First-principles data

r2SCAN run on Hf2Pt9Ga (P4/mmm), neutral Ga-on-Pt antisite (site 3 of 4), 24-atom cell finished: DOS within ~0.4 eV of EF = 0.297 states/eV per atom
r2SCAN run on CsB3H3 (Fm-3m), Al substituting for B, 1 in 24 finished: substitution energy E_sub = 1.99 eV
PET-OMat-S (machine-learned potential) run on SrCuBi (R3m), Ag substituting for Cu (7-fold site), 1 in 8 finished: substitution energy E_sub = -0.18 eV
r2SCAN+D3(BJ) run on Ti2CuTe4 (I4_1/amd) finished: DOS within ~0.4 eV of EF = 0.493 states/eV per atom, spin polarization around the Fermi energy = 69.96 %, largest atomic spin magnetic moment = 0.613 Bohr magnetons
HSE06 run on Ba3Sr3Mg2 (Immm), (010) surface, 8.9 Å film (remark: doubtful: it includes the strain energy of another functional's geometry) finished: specific surface energy = 0.36 J/m2
r2SCAN run on Zr3Cr2N5 (C2/m) finished: a = 10.29 angstrom, cell length b = 3.140 angstrom, c lattice constant = 7.721 angstrom
HSE06 run on VMnKF6(11-20) (P312), film thickness 10.9 Å finished: electron affinity χ = 3.35 eV
HSE06 run on GdPt2In (P63/mmc) finished: calculated band gap Eg = 0.00 eV
LDA run on 2H delafossite silver aluminium oxide, platinum incorporated on the aluminum sublattice, 1 in every 8 substituted finished: calculated largest gap near EF = 1.046 eV, calculated gap between the highest occupied and lowest unoccupied levels = 0.000 eV; vs experimental value: AgAlO2 (Pna21): optical gap 2.95 eV (at an unstated temperature, on a powder)
MACE-MPA-0 (machine-learned potential) run on Cr16V5Ti3 (P-43m) finished: mean atomic volume = 13.0 A^3/atom
rVV10 run on As2Se3 (diarsenic triselenide) (C2/m), tellurium incorporated on the arsenic sublattice (6-fold site), 1 in every 12 substituted (remark: doubtful) finished: substitution energy E_sub = 0.81 eV
MS-B86bl run on ordered Zr0.5Ti0.5N (I4_1/amd) finished: DOS within ~0.4 eV of EF = 0.417 states/eV per atom
HSE06 run on Ni2RhFe(100) (I4/mmm), film thickness 3.6 Å finished: net magnetic moment μ = 1.63 μ_B/atom
PBEsol run on Sr12SiGe3O4 (Pm) finished: enthalpy of mixing ΔH_mix from the Pnma end members Sr3SiO and Sr3GeO = 0.007 meV per atom
PBEsol run on LiVF4 (Cmmm), neutral F interstitial, 24-atom cell finished: DOS within ~0.4 eV of EF = 0.374 states/eV per atom, spin polarization around the Fermi energy = 100 %, total magnetization of the cell = 7 Bohr magnetons, largest atomic spin magnetic moment = 1.322 Bohr magnetons
r2SCAN run on tetragonal V2ZnO4, molybdenum incorporated on the vanadium sublattice, 1 in every 8 substituted (remark: doubtful: the cell isn't fully relaxed) finished: DOS within ~0.4 eV of EF = 0.285 states/eV per atom, spin polarization around the Fermi energy = 10.67 %, total magnetization of the cell = 0.103 Bohr magnetons, largest atomic spin magnetic moment = 1.624 Bohr magnetons
PBEsol run on CuZrSc4 (P4/mmm), neutral missing scandium atom (12-fold site), 24 atoms per supercell finished: DOS within ~0.4 eV of EF = 1.369 states/eV per atom
r2SCAN run on NaO2Br (P21/c) finished: a = 4.333 angstrom, cell length b = 11.21 angstrom, c lattice constant = 6.323 angstrom
LDA run on CaSb2F12 (C2), sheet, 2L finished: ionisation energy = 10.97 eV
r2SCAN+rVV10 run on SnCo2Mn (P4/mmm), neutral missing manganese atom, 32 atoms per supercell finished: DOS within ~0.4 eV of EF = 0.769 states/eV per atom, spin polarization around the Fermi energy = -29.63 %, total magnetization of the cell = 40.81 Bohr magnetons, largest atomic spin magnetic moment = 3.582 Bohr magnetons
r2SCAN+D3(BJ) run on Sr2H3B5O11 (C2), neutral B interstitial, 42-atom cell, from the pure elements (remark: doubtful: it includes the strain energy of another functional's geometry) finished: ΔEf = 2.06 eV
HSE06 run on CdI2-type SiS2 (P-3m1) finished: calculated largest gap near EF = 2.255 eV, calculated gap between the highest occupied and lowest unoccupied levels = 2.255 eV
r2SCAN run on BaMg4Ge3 (P4/mmm), neutral Ba interstitial, 32-atom cell, from the pure elements finished: ΔEf = 2.50 eV
HSE06 run on HfMnF6 (Fm-3m), neutral manganese on the hafnium site, 32 atoms per supercell (remark: doubtful) finished: calculated largest gap near EF = 1.962 eV